Computed values

TaLaBa<sub>2</sub>O<sub>6</sub> (space group #148), (0001) plane strained biaxially by -2% by GGA-PBEsol → strain energy 8.609 meV per atom, average in-plane normal stress (+ tensile, − compressive) -4.208 GPa
Ag<sub>2</sub>LiMg<sub>4</sub> (space group #166) by HSE06 (remark: doubtful: it includes the strain energy of another functional's geometry) → formation enthalpy -0.1 eV/atom
ZnLi<sub>2</sub>AsS<sub>4</sub> (space group #121) by r²SCAN → formation enthalpy -0.8 eV/atom
MgCN2 (space group R-3m), -1% uniaxial strain along [11-20] by PET-MAD-S 1.6 (machine-learned potential) → directionally averaged lattice thermal conductivity κ<sub>L</sub> at 300 K 24.31 W/mK, lattice thermal conductivity perpendicular to the c axis at 300 K 23.05 W/mK, c-axis lattice thermal conductivity at 300 K 26.83 W/mK, direction-averaged lattice contribution to the thermal conductivity at 300 K with every element isotopically pure 25.20 W/mK
ZnAuCuGeSe<sub>4</sub> (space group #82) by BEEF-vdW → volume 25 Å^3/atom
KNaO (space group #160) by RPA@r2SCAN (remark: doubtful: it includes the strain energy of another functional's geometry) → formation enthalpy -1.2 eV/atom
AgY<sub>2</sub>Cd (space group #225) by r²SCAN → density ρ 6.621 g/cm^3, average nearest-neighbour interatomic distance 3.189 Å, lattice constant a 7.364 Å, average Cd-site bond length (8 nearest neighbors) 3.189 Å
AgInTe2 (space group I-42m), +0.5% biaxial strain in the (110) plane by evGW0@r2SCAN → theoretical energy gap 1.9 eV [experiment: unstrained AgInTe2 (I-42d): band gap = 0.96 eV]